{"formula": "Sc2InN3", "sg": "C2/m", "xc": "SevenNet-0 (machine-learned potential)", "volume [Å³/atom]": 11.9}
{"formula": "NiCuZn2", "sg": "Pmmm", "case": "+1.2% biaxial strain in the (010) plane", "xc": "vdW-DF-cx", "lowest optical phonon frequency at Γ (imaginary shown as negative) [cm^-1]": 146.7}
{"formula": "PdPtTe4O10", "sg": "P-1", "xc": "DFT (LDA)", "remark": "doubtful: it includes the strain energy of another functional's geometry", "ΔEf [eV atom⁻¹]": -1.06}
{"formula": "LaAlNb2O8", "sg": "Cm", "xc": "MACE-MPA-0 (machine-learned potential)", "remark": "doubtful: it relaxed to a cell whose proportions differ from the given one's by over 8%", "volume [Å³/atom]": 14.9}
{"formula": "tungsten triselenide", "sg": "P4/ncc", "case": "-3% biaxial strain in the (001) plane", "xc": "PBE+D3(BJ)", "remark": "doubtful: the gap is so narrow that the bands may be inverted", "electron effective mass [m_0]": 0.26}
{"formula": "hcp Rh", "sg": "P63/mmc", "xc": "GFN1-xTB (tight binding)", "remark": "without LO-TO splitting", "maximum zone-center phonon frequency (no LO-TO splitting) [cm^-1]": 180}
{"formula": "2H delafossite copper(I) gallium oxide", "case": "-0.5% biaxial strain in the (11-20) plane", "experiment": "unstrained CuGaO2 (R-3m): volume 11.32 Å³/atom (diffraction)", "xc": "PET-OMAD-S (machine-learned potential)", "volume [Å³/atom]": 10.8}
{"formula": "Ta3NbO10", "sg": "Pm", "xc": "DFT-PBE", "mh* (harmonic average over directions) [m_0]": 2.026}
{"formula": "Mg3Cd4HgS8", "sg": "Pm", "case": "on the lattice of Mg3Cd4HgSe8", "xc": "HSE06@PBE", "calculated minimum direct band gap [eV]": 2.039}
{"formula": "rock-salt lithium bromide", "sg": "Fm-3m", "experiment": "shear modulus 15.06 GPa (rock salt, 295 K, Hill average of single-crystal elastic constants, ultrasonic pulse), Young's modulus 37.67 GPa (NaCl structure, polycrystal, 298 K, Voigt-Reuss-Hill average of single-crystal constants, from single-crystal elastic constants), C11 39.4 GPa (single crystal, 298 K), C12 18.8 GPa (single crystal, 298 K), C44 19.1 GPa (rock salt, single crystal)", "xc": "DFT-PBE", "arithmetic mean of the Voigt and Reuss shear moduli [GPa]": 17.67, "Young's modulus (Voigt–Reuss–Hill average) [GPa]": 43.08, "C11 [GPa]": 45.39, "C12 [GPa]": 15.57, "C44 [GPa]": 19.80}
{"formula": "GaAl2B2N5", "sg": "R3m", "case": "-1.2% uniaxial strain along [0001]", "xc": "SevenNet-l3i5 (machine-learned potential)", "volume [Å³/atom]": 8.9}
{"formula": "InGaAl2P4", "sg": "Pm", "case": "-1.5% uniaxial strain along [010]", "xc": "DFT (r2SCAN)", "length of lattice vector a [Å]": 6.477, "lattice parameter b [Å]": 3.865, "lattice constant c [Å]": 13.70, "density [g/cc]": 3.509, "mean NN distance [Å]": 2.379, "minimum first-shell distance around P [Å]": 2.351}
{"formula": "EuAl2Se4", "sg": "Cccm", "xc": "PBE+U", "length of lattice vector a [Å]": 6.259, "lattice parameter b [Å]": 11.04, "lattice constant c [Å]": 11.07}
{"formula": "CuSbZr2O6", "sg": "P4/mmm", "xc": "PBE+U", "calculated minimum direct band gap [eV]": 1.103}
{"formula": "SnGeSb2Te5", "sg": "Cm", "case": "+2% biaxial strain in the (010) plane, other dimensions held", "xc": "DFT-PBEsol", "remark": "doubtful", "E(ε) − E(0) [meV atom⁻¹]": 6.061}
{"formula": "Zr3PtS8", "sg": "R-3m", "xc": "GLLB-SC", "calculated Eg [eV]": 1.02}
{"formula": "Sc2Sb4Te9", "case": "sheet", "xc": "DFT-PBEsol", "ionization energy [eV]": 4.96}
{"formula": "Sr3Te2O9", "sg": "R-3c", "xc": "PET-MAD-S 1.6 (machine-learned potential)", "volume [Å³/atom]": 13.7}
{"formula": "GeBi2S2Te2", "case": "two-dimensional crystal, +3.2% uniaxial strain in its plane, at right angles to a shortest lattice vector", "xc": "DFT-PBEsol", "E(ε) − E(0) [meV atom⁻¹]": 4.557, "in-plane uniaxial stress (+ tensile, − compressive) [N/m]": 2.144}
{"formula": "In2AlAs3", "sg": "Cm", "case": "Cm order", "xc": "DFT-PBE", "volume [Å³/atom]": 27.4}
{"formula": "Sn2Si3", "sg": "C2/m", "xc": "HSE06@PBE", "calculated minimum direct band gap [eV]": 0.830}
{"formula": "In2SiF6", "sg": "Fm-3m", "xc": "DFT (LDA)", "lowest optical phonon frequency at Γ (imaginary shown as negative) [cm^-1]": 60.43}
{"formula": "cobalt monoselenide", "sg": "P6_3/mmc", "case": "+0.5% uniaxial strain along [0001]", "experiment": "unstrained CoSe (P63/mmc): density 7.65 g/cm³ (288 to 298 K); unstrained CoSe (freboldite, P63/mmc): a = 3.632, c = 5.301 Å", "xc": "DFT-PBEsol", "length of lattice vector a [Å]": 3.550, "lattice constant c [Å]": 5.140, "density [g/cc]": 8.166, "mean NN distance [Å]": 2.419, "minimum first-shell distance around Co [Å]": 2.419, "longest Co bond length in the first coordination shell [Å]": 2.570}
{"formula": "HfZrTi2O8", "sg": "C222", "xc": "LAK", "calculated minimum direct band gap [eV]": 2.751}
{"formula": "TaW3S7Se", "sg": "P3m1", "case": "+3% biaxial strain in the (0001) plane, other dimensions held", "xc": "GFN1-xTB (tight binding)", "density of states within about 0.4 eV of the Fermi energy [states/eV per atom]": 0.244, "E(ε) − E(0) [meV atom⁻¹]": 20.67, "mean in-plane stress σ∥ (positive = tensile) [GPa]": 6.046}
{"formula": "Hg6S5Se", "sg": "P-3m1", "xc": "DFT-PBEsol", "ΔEf [eV atom⁻¹]": -0.06}
{"formula": "MnFe2Pt3Ni6", "sg": "Pmm2", "case": "+1.5% shear strain between [001] and [100]", "xc": "DFT-PBEsol", "net magnetic moment μ [Bohr magnetons per atom]": 1.21}
{"formula": "niobium(IV) sulfide", "case": "two-dimensional crystal", "xc": "DFT-PBEsol", "density of states within about 0.4 eV of the Fermi energy [states/eV per atom]": 0.515}
{"formula": "gamma-TiAl", "sg": "P4/mmm", "xc": "DFT-PBEsol", "volume [Å³/atom]": 15.8}
{"formula": "Pd4V2Si3", "sg": "Amm2", "xc": "DFT (r2SCAN)", "volume [Å³/atom]": 14.0}
{"formula": "Ga2TeSe", "case": "sheet, -1% uniaxial strain in its plane, at right angles to a shortest lattice vector", "xc": "DFT-PBEsol", "remark": "without LO-TO splitting", "maximum zone-center phonon frequency (no LO-TO splitting) [cm^-1]": 298}
{"formula": "PtZnGe2", "sg": "Pnnm", "xc": "DFT-PBEsol", "volume [Å³/atom]": 17.0}